First-principles data

Q: What does TASK give for tin silicide (SnSi5) (P3m1) (using the GeSi5 cell parameters)?
A: The calculated band gap is 0.18 eV.

Q: What does r²SCAN give for LaGeN2F (Cmcm) (ε_[100] = -2.4%, uniaxial)?
A: The calculated band gap is 1.93 eV.

Task: estimate the r²SCAN result for cadmium mercury telluride (Cd3Hg2Te5) (R3m).
Answer: calculated band gap 0.29 eV

Task: estimate the HSE06 result for cesium aluminum bismuth hydride (CsAlBiH) (P3m1).
Answer: calculated band gap 1.13 eV

Q: What does HSE06 give for RhPdZnGa (P4mm)?
A: The calculated band gap is 0.00 eV.

Q: What does HSE12s give for cerium iridium silicide (CeIrSi3) (I4mm) (using the LuIrSi3 cell parameters)?
A: The calculated band gap is 0.00 eV.
In experiments on unstrained CeIrSi3 (I4mm), the band gap is 0 eV (a metal, no gap).

Q: What does LDA give for the Nb-Ir-Co compound NbIrCo2 (P4/mmm) (-1.6% isotropic strain within the (110) plane)?
A: The calculated band gap is 0.00 eV.

Q: What does HSE06 give for SrGaPO (P3m1)?
A: The calculated band gap is 2.61 eV.